First-principles data

r²SCAN gives Mn7Rh3 intermetallic [Amm2] a largest atomic moment of 3.86 μB, a magnetisation of 0.35 T, a size of the spin polarisation at Fermi level of 10 % and a lead of parallel spins over the best other order of -291 meV per magnetic atom.
GGA-PBE predicts that cesium manganese phosphide (Cs2MnP2) [Ibam] has a largest atomic moment of 1.69 μB, a magnetisation of 0.03 T, a size of the spin polarisation at Fermi level of 31 % and a lead of parallel spins over the best other order of -26 meV per magnetic atom.
r²SCAN+U predicts that chromium vanadium molybdenum oxide (Cr2VMoO8) [Imm2] has a largest atomic moment of 2.39 μB, a magnetisation of 0.66 T and a lead of parallel spins over the best other order of 16 meV per magnetic atom.
r²SCAN+rVV10 predicts that RbMnScSe3 [Cmcm] has a largest atomic moment of 4.04 μB, a magnetisation of 0.00 T and a lead of parallel spins over the best other order of -102 meV per magnetic atom.
r²SCAN predicts that Sc3Co4Al [I4/mmm] has a largest atomic moment of 1.10 μB, a magnetisation of 0.00 T, a size of the spin polarisation at Fermi level of 0.0 % and a lead of parallel spins over the best other order of -64.2 meV per magnetic atom.
r²SCAN predicts that Sc2Ti2MnPt5 [Cmcm] has a largest atomic moment of 3.90 μB, a magnetisation of 0.00 T, a size of the spin polarisation at Fermi level of 0.0 % and a lead of parallel spins over the best other order of -37 meV per magnetic atom.
GGA-PBE gives double perovskite strontium copper tungstate a largest atomic moment of 0.59 μB, a magnetisation of 0.00 T and a lead of parallel spins over the best other order of -15 meV per magnetic atom. As measured, it has an ordered moment of 0.57 μB (for Cu, at 3 K, by neutron diffraction, on a powder).
GGA-PBE predicts that GdPtIn intermetallic [P-62m] has a largest atomic moment of 6.98 μB, a magnetisation of 0.00 T, a size of the spin polarisation at Fermi level of 0.0 % and a lead of parallel spins over the best other order of -4 meV per magnetic atom.
r²SCAN predicts that potassium ruthenium fluoride (KRuF4) [Cmcm] has a largest atomic moment of 0.64 μB, a magnetisation of 0.00 T and a lead of parallel spins over the best other order of -33 meV per magnetic atom.
GGA-PBE gives Y3Mn3Te8 [R-3m] a largest atomic moment of 4.16 μB, a magnetisation of 0.10 T, a size of the spin polarisation at Fermi level of 94 % and a lead of parallel spins over the best other order of -7.5 meV per magnetic atom.
GGA-PBE predicts that rubidium molybdenum chloride (Rb3Mo2Cl9) [R3m] has a largest atomic moment of 1.34 μB, a magnetisation of 0.00 T and a lead of parallel spins over the best other order of -134 meV per magnetic atom.
GGA-PBE predicts that NiAs-type manganese antimonide [P6_3/mmc] has a largest atomic moment of 3.24 μB, a magnetisation of 0.91 T, a size of the spin polarisation at Fermi level of 0.0 % and a lead of parallel spins over the best other order of 20 meV per magnetic atom. Measurements on it find an ordered moment of 3.3 μB (NiAs type, powder, for Mn, 293 K, magnetic form factor extrapolated to zero scattering vector, neutron diffraction) and a saturation magnetisation of 0.892 T (298 K).
r²SCAN+U gives lithium cobalt chromium oxide (LiCoCr4O8) [F-43m] (remark: the magnetic order is undecided) a largest atomic moment of 2.49 μB, a magnetisation of 0.16 T and a lead of parallel spins over the best other order of -22 meV per magnetic atom.
r²SCAN gives Nb2Ni3Al intermetallic [P6_3/mmc] a largest atomic moment of 0.55 μB, a magnetisation of 0.37 T, a size of the spin polarisation at Fermi level of 46 % and a lead of parallel spins over the best other order of 11 meV per magnetic atom.
GGA-PBE predicts that cesium europium aluminum telluride (Cs4EuAl2Te6) [C2/m] has a largest atomic moment of 6.89 μB, a magnetisation of 0.13 T and a lead of parallel spins over the best other order of 0.0 meV per magnetic atom.
r²SCAN+U predicts that potassium chromium chloride (KCrCl3) [C2/c] has a largest atomic moment of 3.47 μB, a magnetisation of 0.38 T and a lead of parallel spins over the best other order of 6 meV per magnetic atom.
r²SCAN predicts that potassium copper iron oxide (KCuFe2O4) [C2] has a largest atomic moment of 3.45 μB, a magnetisation of 0.00 T and a lead of parallel spins over the best other order of -453 meV per magnetic atom.
r²SCAN gives Fe(OH)2F [P1] a largest atomic moment of 3.89 μB, a magnetisation of 0.00 T and a lead of parallel spins over the best other order of -227 meV per magnetic atom.
r²SCAN predicts that Rb2AgF6 [I4/mmm] has a largest atomic moment of 0.37 μB, a magnetisation of 0.00 T and a lead of parallel spins over the best other order of -1 meV per magnetic atom.
r²SCAN gives Mn2VF6 [P42/mnm] a largest atomic moment of 4.23 μB, a magnetisation of 0.00 T and a lead of parallel spins over the best other order of -21 meV per magnetic atom.
r²SCAN predicts that cobalt beryllium phosphide (Co3Be4P) [R-3m] (remark: the magnetic order is undecided) has a largest atomic moment of 0.53 μB, a magnetisation of 0.00 T, a size of the spin polarisation at Fermi level of 0.0 % and a lead of parallel spins over the best other order of -3 meV per magnetic atom.
GGA-PBE gives Fe6GaAl intermetallic [P4/mmm] a largest atomic moment of 2.39 μB, a magnetisation of 1.66 T, a size of the spin polarisation at Fermi level of 39 % and a lead of parallel spins over the best other order of 127 meV per magnetic atom.
r²SCAN+U predicts that AlCrO3 [R-3] has a largest atomic moment of 2.41 μB, a magnetisation of 0.00 T and a lead of parallel spins over the best other order of -76 meV per magnetic atom.
r²SCAN gives NiBC3N3 [Imma] (remark: the magnetic order is undecided) a largest atomic moment of 0.47 μB, a magnetisation of 0.08 T, a size of the spin polarisation at Fermi level of 55 % and a lead of parallel spins over the best other order of 0.0 meV per magnetic atom.